Simulation summary

| Crystal | Space group | System | Theory | Remark | Result | lab value |
|---|---|---|---|---|---|---|
| TaIrAl | Imma | - | r²SCAN+rVV10 | - | average volume per atom 15.2 A^3/atom | - |
| Au₂In₂Sb | P3̄m1 | uniaxial [112̄0] strain of -4.5%, laterally clamped | HSE06 | - | calculated E_gap 0.00 eV | - |
| In₃AlP₂Sb₂ | Pm | - | PBEsol | - | bulk elastic modulus 56 GPa | - |
| WTiS₃Te | P3m1 | - | HSE06+D3(BJ) | - | elastic stiffness c13 14.98 GPa; elastic stiffness c33 85.27 GPa; elastic stiffness c44 16.25 GPa; largest on-site spin moment 0.077 Bohr magnetons; Poisson's ratio (Hill) 0.273 | - |
| Bi₂O₂Se (bismuth oxyselenide) | I4/mmm | pressure: 2.5 GPa | mBEEF | - | average volume per atom 18.1 A^3/atom | Bi2O2Se (I4/mmm) at ambient pressure: volume 18.49 Å³/atom (diffraction) |
| Ti₂ZrC | C2/m | - | MS-B86bl | doubtful | average vF 2.281 10⁵ m/s | - |
| LaGe5 | Immm | +1.5% biaxial strain in the (100) plane | r²SCAN | - | first-shell La bond distance (max.) 3.571 angstrom; strain perpendicular to the (100) plane -0.987 % | - |
| C (carbon) | Fd3̄m | +2.25% shear, axes [001] and [110] | GFN1-xTB (tight binding) | - | strain-induced change in total energy 5.218 meV atom⁻¹; shear stress σs 13.35 GPa | - |
| HfNi₂Si₂ | I4/mmm | - | vdW-DF2 | - | average volume per atom 14.4 A^3/atom | - |
| Cd₄Zn₃S₆Se | R3m | - | MACE-MPA-0 (machine-learned potential) | - | lowest ω_opt(Γ) (< 0 if imaginary) 23.05 cm⁻¹ | - |
| Ac₂SeSCl₂ | P4̄m2 | - | PBEsol | - | static k value 12.6 | - |
| NbCoNiAl | F4̄3m | pressure: 6 GPa | optB86b-vdW | - | average volume per atom 12.7 A^3/atom | - |